Cs4RaU3O12 (Fmm2)
functional: r²SCAN+rVV10
shear modulus: 23 GPa
Young's modulus: 60 GPa

Ti$_2$MoIn (Fm$\bar{3}$m)
functional: r2SCAN
shear modulus: 41.7 GPa
Young's modulus: 114 GPa

FeSi-type rhodium monogermanide
functional: r2SCAN
shear modulus: 52.3 GPa
Young's modulus: 133 GPa

L12 Pt3Ga (Pm-3m)
functional: r2SCAN
shear modulus: 87.4 GPa
Young's modulus: 234 GPa

Tb2HfB6 (P6/mmm)
functional: PBE
shear modulus: 176.1 GPa
Young's modulus: 403 GPa

CaLu$_2$Ag$_2$S$_5$ (C2/m)
functional: r2SCAN
shear modulus: 32 GPa
Young's modulus: 83 GPa

Y2Ni2Sn (P4/mbm), no spin
functional: r2SCAN
shear modulus: 39 GPa
Young's modulus: 102 GPa

TmZrPd$_4$Sn$_2$ (P4/mmm)
functional: PBE
shear modulus: 23 GPa
Young's modulus: 64 GPa

CoO2H (P63/mmc)
functional: PBE
shear modulus: 76 GPa
Young's modulus: 204 GPa

beryllium aluminium oxide (BeAl$_2$O$_4$) (Fd$\bar{3}$m)
functional: r2SCAN
shear modulus: 167 GPa
Young's modulus: 402 GPa
measured: BeAl2O4 (Pnma): shear modulus = 160 GPa (single crystal, aggregate average of measured single-crystal elastic constants), Young's modulus = 446 GPa

YAu (Cmcm)
functional: r2SCAN
shear modulus: 18 GPa
Young's modulus: 50 GPa

Ti2InC (P63/mmc)
functional: r2SCAN
shear modulus: 106.1 GPa
Young's modulus: 253 GPa